At the HSE06 with spin-orbit coupling level, BiSb3Te6 (#160) shows a calculated band gap of 0.13 eV. Experimentally, BiSb3Te6 (alloy, R-3m) has a band gap of 0.17 eV (FTIR absorption edge). According to r²SCAN+rVV10, the (111) surface of PtS (P42/m) has a surface energy of 1.47 J/m2. According to DFT-r2SCAN, the (001) face of zirconium(IV) oxide (ZrO2) (#137) (remark: with the H2O split) has an adsorption energy of H2O on a metal or metalloid ion of -1.53 eV and an adsorption energy of H2O on a metal or metalloid ion less that of NH3 of -0.52 eV. According to DFT-PBEsol, NiOsSb6 (#12) has a bulk modulus of 97 GPa. According to DFT-r2SCAN, a (101)-oriented TiCoSi surface (#62) (remark: on (101), O next to Co and Ti, H to Co) has an energy of H2O's fragments side by side in r2SCAN of -3.04 eV. At the r²SCAN+rVV10 level, cobalt sulfoantimonide (CoSbS) (#198) shows an energy of formation of -0.38 eV/atom. According to DFT-HSE06, MgBe2Se3 (#9) has a calculated least direct gap of 3.84 eV, a density of 3.90 g/cm³ and an energy above competing phases of 52 meV/atom. According to r²SCAN+rVV10, ScGa2 (#65) has a density of 5.84 g/cm³, an energy above competing phases of 51 meV/atom, a cohesive energy of 4.02 eV/atom and a states at Fermi level of 0.39 per eV per atom. At the r²SCAN+rVV10 level, ZrAsS (#129) shows a volume of 18.2 Å³/atom. At the DFT-r2SCAN level, Zr2Sb2H (P-4m2) shows a net moment of 0.00 μB/atom. According to DFT-PBEsol, a (11-1)-oriented Tb2Ir2Hg surface (#15) has a surface energy of 1.37 J/m2. At the DFT-r2SCAN level, a (110)-oriented TaOs surface (#221) shows a work function of 4.49 eV. At the r²SCAN+rVV10 level, LaCuSe2 (#14) shows a density of 6.52 g/cm³, an energy above competing phases of -13 meV/atom and a cohesive energy of 4.99 eV/atom. Experiment gives LaCuSe2 (P21/c) a density of 6.65 g/cm³ (monoclinic, X-ray). According to r²SCAN+U, gamma-Ti3O5 (C2/c) has a bulk modulus of 191 GPa. At the r²SCANh level, Fe3Si2O8 (#14) shows a largest atomic moment of 3.97 μB, a magnetisation of 0.00 T and a lead of parallel spins over the best other order of -66 meV per magnetic atom. At the PBE0 level, Ca23ZnTi4O32 (#65) shows a density of 3.40 g/cm³ and an energy above competing phases of 33 meV/atom.